Computed values

BaAsTe2F (C2/m) by rVV10 -> volume per atom 30.1 Å^3/atom
Li<sub>3</sub>SbS<sub>3</sub> (R-3), (0001) biaxial strain, ε = +2% by r²SCAN (remark: doubtful) -> volume per atom 21.3 Å^3/atom
LiInO<sub>2</sub> (R-3m) by optPBE-vdW -> volume per atom 14.0 Å^3/atom
BaPtGe (P2<sub>1</sub>3) by PBEsol -> volume per atom 25.4 Å^3/atom [lab value: volume 25.59 Å³/atom (diffraction)]
TiV<sub>3</sub>In<sub>2</sub>Si<sub>2</sub> (P3m1) by PBEsol -> volume per atom 16.7 Å^3/atom
HgZnTe<sub>2</sub> (P6<sub>3</sub>mc) by PBEsol -> volume per atom 31.2 Å^3/atom
TiCo (Pnma) by PET-OMat-S (machine-learned potential) -> volume per atom 13.3 Å^3/atom
KRbCd<sub>2</sub>Ir<sub>2</sub>Cl<sub>12</sub> (C2) by PET-OMat-S (machine-learned potential) -> volume per atom 30.1 Å^3/atom
Ir<sub>2</sub>Sb<sub>3</sub>N (P2<sub>1</sub>) by SG4 -> volume per atom 20.3 Å^3/atom
HgZn<sub>3</sub>S<sub>2</sub>Se<sub>2</sub> (Pmm2) by PET-MAD-S 1.6 (machine-learned potential) -> volume per atom 22.7 Å^3/atom
V<sub>2</sub>MoO<sub>8</sub> (C2/m), pressurized to 2 GPa by PBEsol -> volume per atom 12.3 Å^3/atom [lab value: V2MoO8 (Cmm2) at ambient pressure: volume 13.18 Å³/atom (diffraction)]
Co<sub>6</sub>LiZnGa<sub>4</sub> (I4/mmm), (100) biaxial strain, ε = +1% by r²SCAN -> volume per atom 11.5 Å^3/atom
Pb<sub>5</sub>S<sub>2</sub>Te<sub>3</sub> (R-3m) by PET-OMAD-S (machine-learned potential) -> volume per atom 30.2 Å^3/atom
C<sub>4</sub>Cl<sub>3</sub>CoO<sub>4</sub>Si (R3), -0.75% strain applied along the [11-20] axis by r2SCAN+D3(BJ) -> volume per atom 18.8 Å^3/atom
RbYbSe<sub>2</sub> (R-3m), (0001) biaxial strain, ε = +1% by MACE-MPA-0 (machine-learned potential) (remark: doubtful: it relaxed to a cell whose proportions differ from the given one's by over 8%) -> volume per atom 33.5 Å^3/atom
Pd<sub>5</sub>NiGe<sub>4</sub> (Pm), +0.75% strain applied along the [100] axis by HSE12s -> volume per atom 15.3 Å^3/atom